scheelite-type barium tungstate, biaxial ε<sub>∥</sub> = -2%, (001) plane | PBEsol (remark: without LO-TO splitting) | highest zone-center phonon frequency: 927 cm⁻¹ [experimental value: unstrained BaWO4 (I41/a): highest zone-centre phonon = 925 cm⁻¹ (spontaneous Raman)]